DFT results

Task: estimate the r2SCAN result for Li3PSe4 (I-42m).
Answer: frequency of the lowest Γ-point optical mode (negative values denote imaginary frequencies) 56.09 1/cm

Task: estimate the HISS+SOC result for LaPtNiSn (R3m, no. 160).
Answer: cell volume per atom 21.3 Å3/atom

Task: estimate the r2SCAN result for CdIn2GeSbAs3 (Cm, no. 8) (remark: without LO-TO splitting).
Answer: highest-frequency Γ mode without LO–TO splitting 249 1/cm

Task: estimate the SCAN result for TiCuZnIn (F-43m, no. 216).
Answer: avg. Fermi velocity vF 3.487 10⁵ m/s

Task: estimate the MACE-MPA-0 (machine-learned potential) result for VNi2 (Cmcm).
Answer: cell volume per atom 11.6 Å3/atom
When VNi2 (Immm) is measured, the volume is 11.57 Å³/atom (diffraction).

Task: estimate the PBEsol result for Pb4CdTe2Se3 (Cm) (remark: doubtful: the gap is so narrow that the bands may be inverted).
Answer: effective mass of electrons 0.20 m₀

Q: What does PBEsol give for Ga3Al2PAs4 (R3m, no. 160)?
A: The frequency of the lowest Γ-point optical mode (negative values denote imaginary frequencies) is 45.44 1/cm.

Q: What does HSE06 give for NbIrZn (Cmcm, no. 63)?
A: The density of states within about 0.2 eV of the Fermi energy is 0.314 states/eV per atom.